Computed values

Compound & Symmetry & Case & experiment & Functional & Remark & Result \\
\hline
barium zirconium telluride BaZrTe3 & Pnma, No. 62 & - & - & r²SCAN+rVV10 & - & total magnetic moment per atom 0.0 Bohr magnetons per atom \\
(PH4)(PF3)2(PO2F2) & P2, No. 3 & - & - & r²SCAN+rVV10 & - & cell volume per atom 15 Å3/atom \\
thallium silver selenide TlAgSe & Pnma, No. 62 & - & - & DD-r²SCANH with spin-orbit coupling & - & difference between the lowest direct and fundamental band gaps (E_dir − E_g) in DD-r2SCANH 0.08 eV \\
samarium yttrium nitride SmYN2 & R-3m, No. 166 & - & - & r²SCAN+rVV10 & 4f moments left out & total magnetic moment per atom 0.0 Bohr magnetons per atom \\
Sc2CCl2 & R-3m, No. 166 & - & - & r²SCAN+rVV10 & - & mass per unit volume 3.19 g/cc; signed distance to the hull of all other phases (positive above) -59 meV/atom; E_coh 5.63 eV per atom \\
Nb2CS MAX phase & - & - & - & r²SCAN & - & ΔE_f -0.9 eV per atom \\
beryllium fluoride BeF2 & F-43m, No. 216 & - & BeF2 (P6222): volume = 12.43 Å³/atom (diffraction) & GGA-PBE & - & cell volume per atom 22 Å3/atom \\
NaMgMn2O4 & P-1 & - & - & r²SCAN+U & - & cell volume per atom 10 Å3/atom \\
MgMn3O4 & P-4m2 & - & - & GGA-PBE & - & total magnetic moment per atom 0.0 Bohr magnetons per atom \\
Mn5H2F8 & I4_1md, No. 109 & - & - & r²SCAN+U & - & maximum on-site magnetic moment 4.25 Bohr magnetons; magnetisation μ_0M 0.00 T; min(E_non-FM) − E_FM -29 meV per magnetic atom \\
KOH·2H2O & I4mm, No. 107 & - & - & HSE & - & theoretical bandgap energy 6.8 eV \\
Mg2ZrI6 & P3m1 & gap: HSE06, wavelength: 589, thickness: 500 & - & PBE with spin-orbit coupling, by independent particles and with the shift to HSE06's gap, where absorption reaches 1 per μm & - & threshold energy hν for an absorption coefficient of 1 per μm including the spin-orbit interaction 1.12 eV \\